First-principles data

Formula	Space group	lab value	Method	Result
cubic perovskite ZrBaO3	-	smallest direct gap 4.89 eV (cubic perovskite, UV-visible transmittance)	optB88-vdW	theoretical least direct gap 3.47 eV
InO3H3	R-3	-	r2SCAN	lattice constant a 11.317 Å; lattice constant c 6.858 Å